Computed values

Formula; Space group; Functional; Remark; Enthalpy of formation [eV/atom]; experiment
KBiHf2O6; Fm-3m; DFT (r2SCAN); -; -2.82; -
ordered ZnS0.5Se0.5; P-4m2, No. 115; PET-OMat-S (machine-learned potential); -; -0.76; -
Ga5NSb4; P4/mmm, No. 123; DFT (r2SCAN); -; 0.40; -
Pb2ZrTiO6; Imm2; DFT (PBEsol); -; -2.49; -
Mg6ZnS7; R-3m, No. 166; MACE-MPA-0 (machine-learned potential); -; -1.29; -
ZrZnP; P-62m; DFT (PBE); -; -0.64; -
LaAlO3; I4/mcm; DFT (r2SCAN); doubtful: it includes the strain energy of another functional's geometry; -3.69; La2Al2O6 (R-3c): formation enthalpy = -3588 kJ/mol (298 K)
Lu2In3Sn3; Pmm2, No. 25; DFT (PBE); -; -0.33; -
In6P5As; Pm; PBEsol+D3(BJ); doubtful: it includes the strain energy of another functional's geometry; -0.15; -
PtCd2; Fm-3m, No. 225; DFT (PBE); -; -0.23; -
RuCoNiSi6; P3m1; revPBE; doubtful: it includes the strain energy of another functional's geometry; -0.31; -
L10 FePt; P4/mmm; PET-OMat-S (machine-learned potential); -; -0.24; formation enthalpy = -45.9 kJ/mol (give or take 0.02)